Computed values

Task: estimate the r²SCAN+rVV10 result for orthorhombic Ag$_3$TeSe$_4$ (Cmmm).
Answer: shear modulus 22 GPa and Young's modulus 60 GPa

Q: What does r²SCAN give for the (11-1) surface of monoclinic Tb$_2$Ir$_2$Ge (C2/c)?
A: The surface energy is 1.27 J/m².

Q: What does r²SCAN give for Tb3AuO6 (P-1)?
A: The density is 9.32 g/cm³ and the energy above competing phases is -15 meV/atom.

Q: What does r²SCAN+rVV10 give for monoclinic Tl$_2$Cu$_2$ZrTe$_4$ (C2/m)?
A: The formation energy is -0.51 eV per atom.

Task: estimate the RPBE result for the (010) surface of orthorhombic La$_5$Sb$_4$Te (Immm).
Answer: adsorption energy of whole CO2 in RPBE -0.63 eV

Task: estimate the r²SCAN result for the (101) surface of tetragonal AgCd$_2$AlS$_4$ (I-42m).
Answer: ionization energy 6.02 eV

Task: estimate the r²SCAN result for tetragonal Hf$_2$ReGa (P4/mmm).
Answer: bulk modulus 169 GPa

Task: estimate the r²SCAN result for perovskite SrIrO$_3$.
Answer: volume 12.3 Å³ per atom

Task: estimate the r²SCAN+rVV10 with independent particles and HSE06's gap, at long wavelengths result for orthorhombic Rb$_2$LiPO$_4$ (Cmc2$_1$) (gap: HSE06, wavelength: 589, thickness: 500).
Answer: long-wave refractive index by independent particles 1.58 and long-wave birefringence by independent particles 0.007

Q: What does HSE give for ZnGa2GeN4 (Pmn21)?
A: The computed band gap is 3.19 eV.
Experiment gives ZnGa2GeN4 (alloy, P63mc) a band gap of 3.02 eV.

Task: estimate the r²SCAN result for hexagonal beryllium selenide (P6$_3$/mmc).
Answer: density 4.92 g/cm³, energy above competing phases 565 meV/atom and cohesive energy 3.54 eV/atom
Measurements on BeSe (F-43m) find a cohesive energy of 3.76 eV per atom (heats of formation). Measurements on BeSe (sphalerite, F-43m) find a density of 4.315 g/cm³.

Task: estimate the HSE result for orthorhombic CuGeAsTe (I2$_1$2$_1$2$_1$).
Answer: volume 24.5 Å³ per atom